Within DFT-LDA, ordered W₀.₅Mo₀.₅Se₂ (space group P-6m2, No. 187) (-1.6% (0001) biaxial strain) is found to have a mean electron mass of 0.42 m_e.
baddeleyite-type HfO₂ (shear strain of +3.6% between the [001] and [010] directions) was studied in DFT (PBE), where its calculated smallest direct gap equals 4.119 eV. When unstrained HfO2 (monoclinic, P21/c) is measured, the smallest direct gap is 5.61 eV (powder, 300 K, diffuse reflectance).
Within DFT (PBEsol), Nb₂TaCN₂ (space group I4mm, No. 107) (at the lattice parameters of Nb₂VCN₂) is found to have a density of states within about 0.2 eV of the Fermi level of 0.397 states/eV per atom.
Within LDA (VWN), Sc₃InAl₂N₆ (space group P3m1, No. 156) is found to have a calculated band gap of 0.48 eV.
Si3GeN4SeO (space group P1) (P1 order with 54% unlike pairs) was studied in r2SCAN meta-GGA (remark: doubtful: it includes the strain energy of another functional's geometry), where its energy relative to the P1 order with 46% unlike pairs equals 62.97 meV/atom.
Within MACE-MPA-0 (machine-learned potential), AlVO4 (space group P-421m) is found to have a volume of 9.9 Å³/atom.
LiLaBi₂ (space group P4/nmm, No. 129) (+1.5% [110] uniaxial strain) was studied in r2SCAN meta-GGA, where its mean transverse strain equals -0.598 %.
Within mBJ, Ge₂Sb₂Se₅ (space group Cm, No. 8) is found to have a calculated smallest direct gap of 0.315 eV.